DFT results

At the r2SCAN level, metallic rhodium (Rh) in #225 shows an average volume per atom of 13.8 Å3/atom. When Rh (Fm-3m) is measured, the volume is 13.75 Å³/atom (diffraction).

According to PBEsol, InGaAlP3 in #20 has a computed band gap of 1.45 eV.

At the MACE-MPA-0 (machine-learned potential) level, Ni4PtSi3 in R3 (remark: without LO-TO splitting) shows a highest Γ-point phonon frequency of 370 cm⁻¹.

According to PBEsol, NiFe2 in #225 has a density of states within about 0.2 eV of the Fermi energy of 1.149 states/eV per atom, a ⟨vF⟩ of 2.533 10⁵ m/s, a DOS spin polarization near EF of -71.43 %, a C11 of 179.5 GPa, a C12 of 142.5 GPa and a C44 of -12.85 GPa.

At the PBE level, zinc-blende cadmium(II) sulfide in #216 ((001) in-plane biaxial strain of -1.5%, no out-of-plane cell relaxation) (remark: without LO-TO splitting) shows a highest Γ-point phonon frequency of 233 cm⁻¹. When CdS (F-43m) is measured, the highest zone-centre phonon is 246 cm⁻¹ (film, 4.1 nm, 100 K, in situ resonant Raman).

At the PBE level, SnAg2Cd in #225 (at p = 12 GPa) shows an average volume per atom of 18.5 Å3/atom.

At the r2SCAN level, B6P5N in Cm (+4.5% shear strain between [100] and [010]) shows an avg. NN distance rNN of 1.797 angstrom, a shortest B–neighbor distance in the first coordination shell of 1.621 angstrom and a longest B bond length in the first coordination shell of 1.940 angstrom.

At the PW91 level, β-trisilicon tetranitride in #176 (initial space group P63/m) shows an average volume per atom of 10.7 Å3/atom. When it is measured, the volume is 10.42 Å³/atom (diffraction).

According to HSE06, ScOH in #70 has a computed band gap of 2.94 eV.

According to rigid-ion Morse (force field), ZrSnGe4Si2O16 in Cm (-2.4% uniaxial strain along [001], other dimensions held) has a strain energy per atom of 8.774 meV atom⁻¹ and a uniaxial stress σ (positive in tension) of -12.28 GPa.

According to PET-OMat-S (machine-learned potential), ordered In1.5Al0.5O3 in #146 ((0001) in-plane biaxial strain of +1.6%) has a strain energy per atom of 6.448 meV atom⁻¹ and a mean in-plane stress σ∥ (positive = tensile) of 5.321 GPa.

According to rVV10, B2 AuMg has a K0 of 81 GPa.

At the PBEsol+U level, zinc aluminate spinel ((001) in-plane biaxial strain of +2.4%, no out-of-plane cell relaxation) shows a computed minimum direct energy gap of 3.918 eV.

At the PBEsol level, zinc-blende gallium(III) arsenide shows a calculated density of 5.294 g/cm³, an avg. NN distance rNN of 2.451 angstrom, a lattice parameter a of 5.661 angstrom and an As-site bond length averaged over the 4 nearest neighbours of 2.451 angstrom. When GaAs (F-43m) is measured, the density is 5.34 g/cm³ (single crystal) and a = 5.65 Å (unstrained).

According to PET-OMat-S (machine-learned potential), orthorhombic magnesium germanium nitride in #33 ((001) in-plane biaxial strain of -0.75%) has an average volume per atom of 12.0 Å3/atom.

At the PBE level, chalcopyrite cadmium germanium diphosphide in #122 shows an average volume per atom of 23.1 Å3/atom. In the lab, it shows a volume of 22.15 Å³/atom (diffraction).